| compound | symmetry | system | method | remark | theoretical energy band gap [eV] | experiment |
|---|---|---|---|---|---|---|
| AlInSc2N4 | No. 12 | - | vdW-DF-cx | - | 1.6 | - |
| thallous oxide (Tl2O) | - | free-standing 2D crystal, -3% biaxial strain in its plane | PBE+SOC | - | 0.8 | - |
| SnAg | No. 156 | - | r2SCAN+D3(BJ) | - | 0.0 | - |
| Ni4GeSi | No. 26 | - | r2SCAN+rVV10 | - | 0.0 | - |
| W2TeO9 | No. 65 | -3.6% uniaxial strain along [001] | HSE06@PBE | - | 2.4 | - |
| PtMnSr2O6 | No. 123 | - | LAK | - | 0.0 | - |
| HfZnCu2S4 | No. 82 | +2% uniaxial strain along [110] | DFT (PBE) | - | 1.3 | - |
| yttrium oxyselenide (Y2O2Se) | No. 164 | -2% uniaxial strain along [0001] | HSE06@PBE | - | 3.4 | - |
| NiRuGeSi | No. 4 | +0.5% uniaxial strain along [010] | DFT (PBE) | - | 0.0 | - |
| strontium hydride chloride (SrHCl) | No. 129 | - | GW (G0W0@LDA) | - | 6.0 | - |
| cadmoselite (cadmium(II) selenide) | - | - | GW (G0W0@PBE) | - | 1.3 | band gap 1.7 eV (300 K) |
| mercuric telluride (HgTe) | No. 154 | - | GW (G0W0@PBE) | - | 1.1 | HgTe (phase not stated): band gap 0.0 eV (zero-gap material) |
| monoclinic indium(II) selenide | - | - | GW (G0W0@PBE) | - | 1.0 | InSe (phase not stated): band gap 1.2 eV |
| beta-tin(IV) nitride | - | - | HSE06@PBE | - | 1.3 | Sn3N4 (γ, spinel, Fd-3m): band gap 1.55 eV |
| ZrHfSr2O6 | No. 83 | on the lattice of Sr2HfTiO6 | B3LYP | - | 5.5 | - |
| Cd4SSeTe2 | Pm | at 2 GPa | DFT (PBE) | - | 0.2 | - |
| Bi2Al2Au | No. 15 | -0.5% uniaxial strain along [001] | DFT (PBE) | - | 0.0 | - |
| matlockite-type BaFBr | P4/nmm | +2.4% uniaxial strain along [110] | HSE06 hybrid DFT | - | 6.1 | unstrained BaFBr (P4/nmm): optical gap 7.6 eV (excitation spectrum threshold) |
| rock-salt silver(I) chloride | No. 225 | +3% biaxial strain in the (110) plane, other dimensions held | GW (G0W0@PBE) | - | 2.1 | unstrained AgCl (Fm-3m): band gap 3.25 eV (indirect) |
| tantalum(V) oxide (Ta2O5) | No. 25 | - | r2SCAN meta-GGA | - | 2.5 | Ta2O5 (phase not stated): band gap 3.9 eV |
| Sn3ZrS8 | - | free-standing 2D crystal, +1.2% biaxial strain in its plane | DFT-LDA | - | 0.6 | - |
| AlGa2As2Sb | No. 8 | -1.5% uniaxial strain along [001] | PBE+D3 | - | 0.4 | - |
| BiNbP2I2 | P2/m | on the lattice of InNbP2I2 | DFT-LDA | - | 0.0 | - |
| GaAl2NP2 | No. 156 | at 1.5 GPa | DFT (PBE) | - | 0.0 | - |
| AlGa2InO6 | No. 146 | - | GW (G0W0@PBE) | - | 4.4 | - |
| GaBNP | P3m1 | - | DFT (PBE) | - | 0.4 | - |
| MoVN2 | No. 123 | at 6 GPa | revTPSS | - | 0.0 | - |
| hexagonal yttrium(III) oxide | No. 164 | - | HSE06@PBE | - | 6.0 | Y2O3 (cubic, Ia-3): band gap 5.6 eV |
| copper indium disulfide (CuInS2) | No. 160 | - | DFT (PBE) | doubtful: the gap is so narrow that the bands may be crossed or inverted | 0.0 | CuInS2 (chalcopyrite, I-42d): band gap 1.43 eV |
| MgPbO2 | P4/nmm | +1.6% uniaxial strain along [001], other dimensions held | PBE+D3 | - | 1.8 | - |
| AlInNSb | No. 160 | - | HSE06 hybrid DFT | - | 0.0 | - |
| Sn2NiPd | No. 26 | - | r2SCAN meta-GGA | - | 0.0 | - |